Calculated properties

| Crystal | Space group | Case | Method | Remark | Result | experiment |
|---|---|---|---|---|---|---|
| YAgSi | P-62m | - | r²SCAN | - | formation energy -0.6 eV atom⁻¹ | - |
| KYTe2 | R-3m | - | r2SCAN+rVV10 | - | mass density 4.54 g/cm3; E_hull (compound itself excluded from the hull) -161 meV atom⁻¹; cohesive energy 4.22 eV atom⁻¹ | - |
| Cr2Te2BrCl | Pmm2 | - | r2SCAN+rVV10 | - | exfoliation energy normalised by in-plane area 17.0 meV/Å^2 | - |
| LaY2O3Br3 | C2/m | - | r²SCAN | - | formation energy -3.2 eV atom⁻¹ | - |
| LaCuC | C2/m | - | r²SCAN | - | mass density 6.29 g/cm3; cohesive energy 5.38 eV atom⁻¹; Fermi-level density of states 0.558 per eV per atom | - |
| EuCd2As2 | P-3m1 | - | GGA-PBEsol | - | Hubbard-I f-to-conduction-band excitation energy 1.5 eV | - |
| 4H polytype of SiC containing 10^20.5 Al atoms/cm³ and 10^17.2 Sn atoms/cm³ as dopants after growth at 1950 °C in a 10^−1 bar hydrogen ambient with anion share 1 | - | - | VASP (PBEsol with hybrid band edges) | hydrogen from H2 or its compound with the anion, whichever gives it the lower chemical potential | log10 of the hole concentration in cm⁻³ 18.05; supersaturation in energy terms 0.329 eV | - |
| LaRhGe(0 0 1) | P4/nmm | - | r²SCAN | - | workfunction 2.2 eV | - |
| Ba(OH)2 | C2 | - | r2SCAN+rVV10 | - | net magnetization 0.0 Bohr magnetons per atom | - |
| InP with 1.8×10¹⁴ cm⁻³ Mg at −0.165% strain | - | - | VASP (r2SCAN) | the next with an even envelope | energy difference between the ground state and the next level 6.41 meV | - |
| scheelite-type AgTcO4 | I41/a | - | r²SCAN | - | volume 14 Å³ per atom | volume = 13.84 Å³/atom (100 K, diffraction) |
| Ba3Mg2 | P4/mbm | - | GGA-PBEsol | - | volume 45 Å³ per atom | - |
| AcPt2Pb2 | P4/nmm | (113) surface | r²SCAN | perhaps lowered by a distortion | surface energy 0.7 J m-2 | - |
| KPbF3 | R3c | - | r²SCAN | - | formation energy -2.7 eV atom⁻¹ | - |
| CAN-type SiO2 at 365 K and 1.5 bar | - | 20% Xe in Kr, emptied to 0.02 bar | Our DFT code (PBE-D4) | - | working capacity 0.502 mmol/g | - |
| ZnSbO2Br | P4mm | - | r2SCAN+D4 | - | mass density 5.48 g/cm3; E_hull (compound itself excluded from the hull) 33 meV atom⁻¹ | - |